formula, symmetry, case, method, remark, result, expt.
(001) Na2Ti2As2O surface, I4/mmm, -, r²SCAN, -, surface energy 0.28 J/m2, -
Er7Au2Te2, C2/m, -, r²SCAN+rVV10, -, volume 26.4 Å³/atom, "volume 26.43 Å³/atom (293 K, diffraction)"
PdCrTiO6, P42nm, -, r²SCAN+U, -, bulk modulus 234 GPa, -
WMoC2, Pmm2, -, r²SCAN, -, energy of formation -0.17 eV/atom, -
Sr7HfN6, Pbcn, -, an optimally tuned hybrid (PBE-based), -, tuned share of exact exchange at short range 14.3 %; spread of the Wannier function that it's tuned on 2.55 Å², -
CaMgSn2As4, I-4, temperature: 300, "Boltzmann equation in PET-MAD, on a structure that the potential relaxed and DFT didn't", -, share of the lattice thermal conductivity that is tunnelling between modes at 300 K by the Boltzmann equation in a learned potential 4.78 %; share of the heat-carrying phonons' scattering that is by four-phonon collisions at 300 K by the Boltzmann equation in a learned potential 9.3 %; free path beyond which half of the heat is carried at 300 K by the Boltzmann equation in a learned potential 15.0 nm; lattice thermal conductivity along a at 300 K by the Boltzmann equation in a learned potential 2.54 W/(m K); lattice thermal conductivity along b at 300 K by the Boltzmann equation in a learned potential 2.54 W/(m K); lattice thermal conductivity along c at 300 K by the Boltzmann equation in a learned potential 1.91 W/(m K), -
Ti4SnN3, P63/mmc, -, "r²SCAN+DMFT at 600 K with no U on the anions, paramagnetic, from the conductivity under 0.5 eV", -, plasma energy of the conductivity under 0.5 eV by DMFT 4.52 eV, -
Ca4ZrO6, R-3c, -, r²SCAN, -, lattice thermal conductivity in its best direction at 300 K by the Boltzmann equation in r2SCAN 2.97 W/(m K), -
Ba2W2N5, C2/m, -, r²SCAN+rVV10, -, volume 16.6 Å³/atom, -
In3GaO6, R-3, -, Boltzmann equation in r²SCAN, -, "share of the lattice thermal conductivity that is tunnelling between modes at 300 K by the Boltzmann equation in r2SCAN 5.28 %; ratio of the best direction's lattice thermal conductivity to the worst's at 300 K by the Boltzmann equation in r2SCAN 1.19; lattice thermal conductivity in its worst direction at 300 K by the Boltzmann equation in r2SCAN 10.46 W/(m K); mean width of the phonons, as a share of their frequency, at 300 K by the Boltzmann equation in r2SCAN 1.96 %; mean lattice thermal conductivity at 300 K by the Boltzmann equation in r2SCAN 11.80 W/(m K); mean lattice thermal conductivity in r2SCAN at 300 K in grains of 20 nm 3.41 W/(m K)", -
Y9Al5S21, R3, -, r²SCAN, -, static permittivity 15.5, -
Ba2N, R-3m, -, r²SCAN, -, energy of formation -0.59 eV/atom, -
MgTi4N5, Immm, -, r²SCAN, -, root-mean-square Fermi velocity 5.54 10⁵ m/s; plasma frequency along a 4.93 eV; plasma frequency along b 6.32 eV; plasma frequency along c 3.24 eV, -
wolframite-type InNbO4, -, -, "the Bethe-Salpeter equation (on r²SCAN's bands, from G0W0's gap)", -, theoretical photon energy of the first bright exciton (counted from G0W0's gap) 4.55 eV, -
SrPtSi, P213, -, G₀W₀@r²SCAN, -, lifetime of electrons at 2 eV by G0W0 5.8 fs; inelastic mean free path of electrons at 2 eV by G0W0 1.9 nm; inelastic mean free path of electrons at 5 eV by G0W0 0.8 nm; lifetime of holes at 2 eV by G0W0 6.0 fs; inelastic mean free path of holes at 2 eV by G0W0 1.7 nm, -
Zn4Se3S, R3m, "temperature: 600, bands: hse06, doping: 19", "Boltzmann transport at a constant relaxation time (r²SCAN's bands fitted to HSE06's, with spin-orbit coupling)", -, Seebeck coefficient with 10¹⁹ electrons per cm³ at 600 K from the bands alone -165 μV/K; conductivity mass with 10¹⁹ electrons per cm³ at 600 K 0.18 mₑ; complexity factor with 10¹⁹ electrons per cm³ at 600 K 0.9; peak power factor with electrons at 600 K for 10 fs 4.3 μW/(cm K²); peak power factor with electrons at 600 K for 10 fs along the best axis 4.4 μW/(cm K²); ratio of the best axis's peak power factor with electrons at 600 K to the worst axis's at that doping 1.0, -
Y2CS, R-3m, -, r²SCAN, -, density 4.83 g/cm³; energy above competing phases -44 meV/atom; cohesive energy 6.24 eV/atom, -
(131) NbW5 surface, Cmmm, -, r²SCAN+rVV10, -, surface energy 3.72 J/m2, -
CaFe2O4-type SrY2O4, -, -, r²SCAN, -, lattice thermal conductivity along a at 300 K by the Boltzmann equation in r2SCAN 3.11 W/(m K); lattice thermal conductivity along b at 300 K by the Boltzmann equation in r2SCAN 7.19 W/(m K); lattice thermal conductivity along c at 300 K by the Boltzmann equation in r2SCAN 2.93 W/(m K); free path beyond which half of the heat is carried at 300 K by the Boltzmann equation in r2SCAN 19.0 nm; mean lattice thermal conductivity with one isotope of each element at 300 K by the Boltzmann equation in r2SCAN 4.42 W/(m K); share of the heat-carrying phonons' scattering that is by four-phonon collisions at 300 K by the Boltzmann equation in r2SCAN 11.0 %, "thermal conductivity 7.6 W/(m K) (polycrystal, 99% dense, 300 K, laser flash with DSC heat capacity)"
(11-20) ZnGaSbTe surface, R3m, -, r²SCAN+rVV10, -, surface energy 0.57 J/m2, -
ZnGeTeO6, P312, -, DD-RSH-CAM with spin-orbit coupling, -, theoretical band gap 5.47 eV, -
LiGdTe2, R-3m, -, r²SCAN, -, bulk modulus 33 GPa, -
ZnInAsSe, R3m, -, r²SCAN, -, energy of formation -0.57 eV/atom, -
rock-salt HfN, Fm-3m, -, "the Boltzmann equation for a metal (on r²SCAN's electron-phonon coupling, with PBEsol's spin-orbit correction)", -, "mean free path of electrons at 300 K in r2SCAN, with any correction for spin-orbit coupling 4.4 nm; phonon-limited resistivity at 300 K in r2SCAN, with any correction for spin-orbit coupling 16.02 μΩ cm; resistivity at 300 K of a square wire 8 nm wide in r2SCAN, with any correction for spin-orbit coupling 22.3 μΩ cm; Drude lifetime of the electrons at 300 K in r2SCAN, with any correction for spin-orbit coupling 3.6 fs; ratio of the highest to the lowest resistivity by direction 1.00; phonon-limited resistivity at 300 K along the best direction 16.02 μΩ cm", -
Hf2Al3C4, P63/mmc, -, r²SCAN, -, energy of formation -0.62 eV/atom, -
TbPd2Cu3, P6/mmm, -, r²SCAN, -, volume 15.8 Å³/atom, -
SrCoGa4, Pmma, -, PBEsol, -, net moment 0.00 μB/atom, -
BaAg6O4, Pnna, (111) surface, r²SCAN, may be polar, surface energy 0.75 J/m2, -
Cs3MgH5, I4/mcm, -, r²SCAN+rVV10, -, density 3.34 g/cm³; energy above competing phases 1 meV/atom; cohesive energy 2.11 eV/atom, -
HfV2O6, C2/m, -, HSE06, -, theoretical band gap 2.97 eV, -
Sc2TiO5, Cmc21, -, r²SCAN, -, lattice thermal conductivity in r2SCAN at 300 K in the best direction 9.60 W/(m K), -
AgMg2AlTe4, I-42m, -, HSEsol, -, theoretical band gap 2.63 eV, -